Q: What does r2SCAN give for 2H-silicon carbide (space group P6_3mc, #186) (wurtzite starting geometry)?
A: The calculated smallest direct gap is 4.487 eV.
Experiment gives SiC (cubic, F-43m) a smallest direct gap of 6.0 eV (300 K).

Q: What does PBEsol give for zirconium digermanide (space group Cmcm, #63)?
A: The volume is 17.7 Å³/atom.
As measured, ZrGe2 (Cmcm) has a volume of 17.78 Å³/atom (diffraction).

Q: What does PBE give for calcium chloride (space group Fm-3m, #225)?
A: The bulk modulus is 39 GPa.

Task: estimate the PBE result for InCuSc2O4 (space group P-6m2).
Answer: lowest optical phonon at the zone centre (negative if imaginary) 37.82 cm⁻¹

Q: What does r2SCAN give for BiNbTe4 (space group Imma, #74) (+1% (010) biaxial strain)?
A: The longest distance from Te to its first shell of neighbours is 3.409 Å and the strain normal to the (010) plane is -1.149 %.

Q: What does MACE-MPA-0 (machine-learned potential) give for Co5PdNi (space group Cm, #8) (-2% (001) biaxial strain)?
A: The volume is 11.5 Å³/atom.

Task: estimate the LDA result for RbGeI3 (space group Pm-3m) (at 2 GPa).
Answer: volume 35.6 Å³/atom
Experimentally, RbGeI3 (Pm-3m) at ambient pressure has a volume of 43.07 Å³/atom (diffraction).

Task: estimate the PET-OMat-S (machine-learned potential) result for PdCo3Ge4 (space group Pm, #6).
Answer: lowest optical phonon at the zone centre (negative if imaginary) 97.13 cm⁻¹

Task: estimate the LDA result for a nanosheet of gallium telluride.
Answer: calculated smallest direct gap 2.011 eV

Task: estimate the EAM (force field) result for NiPtAg6Cu8 (space group Pm, #6) (-2.4% (010) biaxial strain).
Answer: volume 13.9 Å³/atom

Task: estimate the WC result for fcc copper (-1.5% (110) biaxial strain).
Answer: density of states within about 0.2 eV of the Fermi level 0.302 states/eV per atom and mean Fermi velocity 10.91 10⁵ m/s

Task: estimate the RPBE result for CuSn4 (space group Ccce, #68).
Answer: volume 25.9 Å³/atom

Q: What does PET-OMAD-S+D3(BJ) (machine-learned potential) give for Al2SbAs (space group F-43m, #216)?
A: The shear modulus (Hill average) is 31.18 GPa, the Young's modulus (Hill average) is 79.80 GPa, the highest zone-centre vibration of the computed cell is 366.5 cm⁻¹ and the energy relative to the P-4m2 order is 8.455 meV/atom.

Q: What does PBE give for cubic barium titanate (-0.75% (110) biaxial strain)?
A: The volume is 12.9 Å³/atom.
Experimentally, unstrained BaTiO3 (Pm-3m) has a volume of 13.14 Å³/atom (298 K, diffraction).

Task: estimate the PET-OMAD-S+D3(BJ) (machine-learned potential) result for HfSn3S8 (space group P2/m) (+0.5% biaxial strain in the (001) plane).
Answer: energy relative to the unstrained cell 0.469 meV/atom and mean in-plane stress, positive in tension 0.719 GPa

Q: What does PBE give for Fe6Co5Ni (space group Pmmm) (+1.6% uniaxial strain along [010])?
A: The lattice constant a is 2.830 Å, the lattice constant b is 5.782 Å, the lattice constant c is 8.472 Å, the density is 8.247 g/cm³, the mean distance to the nearest neighbour is 2.462 Å and the shortest distance from Co to its first shell of neighbours is 2.458 Å.

Q: What does PBEsol give for TiGeO4 (space group P2_1/c, #14) (uniaxially strained by -3% along [100])?
A: The energy relative to the unstrained cell is 6.683 meV/atom and the uniaxial stress, positive in tension is -6.863 GPa.

Task: estimate the PBEsol result for GaAlP2 (space group P3m1, #156).
Answer: lowest optical phonon at the zone centre (negative if imaginary) 85.69 cm⁻¹, mean electronic relative permittivity 9.460 and long-wavelength refractive index (mean over directions) 3.076

Q: What does PBEsol give for rock-salt zirconium nitride (+3% (110) biaxial strain)?
A: The density is 7.130 g/cm³, the mean distance to the nearest neighbour is 2.288 Å, the shortest distance from N to its first shell of neighbours is 2.288 Å, the longest distance from N to its first shell of neighbours is 2.344 Å and the strain normal to the (110) plane is -2.038 %.
Measurements on unstrained ZrN (NaCl type, Fm-3m) find a density of 7.349 g/cm³ (X-ray density).

Task: estimate the LDA result for CdZnSe2 (space group P3m1).
Answer: calculated smallest direct gap 0.467 eV
In the lab, CdZnSe2 (alloy, F-43m) shows a band gap of 2.1 eV (experimental value quoted from Adachi's 2009 compilation).

Q: What does r2SCAN+rVV10 give for SrMnF4 (space group I4/mcm, #140)?
A: The largest spin moment on one atom is 4.175 μB.

Q: What does MACE-MPA-0 (machine-learned potential) give for AlNb4VN6 (space group P3m1, #156)?
A: The lowest optical phonon at the zone centre (negative if imaginary) is 48.48 cm⁻¹.

Task: estimate the PBE result for hafnium nitride (space group P6_3/mmc, #194).
Answer: density of states within about 0.2 eV of the Fermi level 0.352 states/eV per atom and mean Fermi velocity 5.797 10⁵ m/s

Task: estimate the LAK result for rock-salt CrN (space group Fm-3m) (remark: not the ground state).
Answer: net moment 1.44 μB/atom